Within vdW-DF2, Sr2NCl (space group R-3m, rhombohedral) (remark: without LO-TO splitting) is found to have a highest zone-center phonon of 380 cm⁻¹.
fluorite-type PtAl2 ((110) biaxial strain, ε = +1.5%) was studied in MEAM (force field) (remark: without LO-TO splitting), where its highest zone-center phonon equals 408 cm⁻¹.
Within PET-MAD-S 1.6 (machine-learned potential), Al4P3As (space group R3m, rhombohedral) (remark: without LO-TO splitting) is found to have a highest zone-center phonon of 466 cm⁻¹.
Measurements on AlN (F-43m) find a highest zone-centre phonon of 646 cm⁻¹ (film, infrared spectroscopic ellipsometry). w-AlN was studied in PBEsol (remark: without LO-TO splitting), where its highest zone-center phonon equals 715 cm⁻¹.
Within PBEsol, Ta3Ni (space group Pm-3m, cubic) (remark: without LO-TO splitting) is found to have a highest zone-center phonon of 196 cm⁻¹.
Within PBEsol, MoPt2 (space group Immm, orthorhombic) (remark: without LO-TO splitting) is found to have a highest zone-center phonon of 186 cm⁻¹.
Ga3NP2 (space group P3m1) was studied in PBEsol (remark: without LO-TO splitting), where its highest zone-center phonon equals 570 cm⁻¹.
Experimentally, Ga (Cmce) at ambient pressure has a highest zone-centre phonon of 246 cm⁻¹ (Raman scattering). Ga-I (under 5 GPa) was studied in MACE-MPA-0 (machine-learned potential) (remark: without LO-TO splitting), where its highest zone-center phonon equals 244 cm⁻¹.
Experiment gives unstrained SiC (3C (zinc blende), F-43m) a highest zone-centre phonon of 797.5 cm⁻¹ (292 K, FTIR reflectance). SiC (space group P-6m2) (-1% biaxial strain in the (0001) plane) was studied in LDA (remark: without LO-TO splitting), where its highest zone-center phonon equals 1060 cm⁻¹.
As measured, BAs (zinc blende, F-43m) at ambient pressure has a highest zone-centre phonon of 698 cm⁻¹ (single crystal, 294 K, Raman spectroscopy). Within PBE, cubic BAs (space group F-43m, cubic) (under 3 GPa) (remark: without LO-TO splitting) is found to have a highest zone-center phonon of 694 cm⁻¹.
L12 ScPt3 (space group Pm-3m) was studied in PBEsol (remark: without LO-TO splitting), where its highest zone-center phonon equals 236 cm⁻¹.
Within PBEsol, defect chalcopyrite ZnGa2Te4 (space group I-4) (remark: without LO-TO splitting) is found to have a highest zone-center phonon of 214 cm⁻¹.
Within PBEsol, BeTaSi (space group P63/mmc) (remark: without LO-TO splitting) is found to have a highest zone-center phonon of 725 cm⁻¹.
CdCl2 (space group Pnnm) was studied in PET-OMAD-S (machine-learned potential) (remark: without LO-TO splitting), where its highest zone-center phonon equals 273 cm⁻¹.
When BaS (Fm-3m) is measured, the highest zone-centre phonon is 150 cm⁻¹ (infrared reflection TO mode). Within LDA, rock salt BaS (remark: without LO-TO splitting) is found to have a highest zone-center phonon of 157 cm⁻¹.
BeMgZnTe3 (space group P3m1) was studied in PET-OMAD-S (machine-learned potential) (remark: without LO-TO splitting), where its highest zone-center phonon equals 466 cm⁻¹.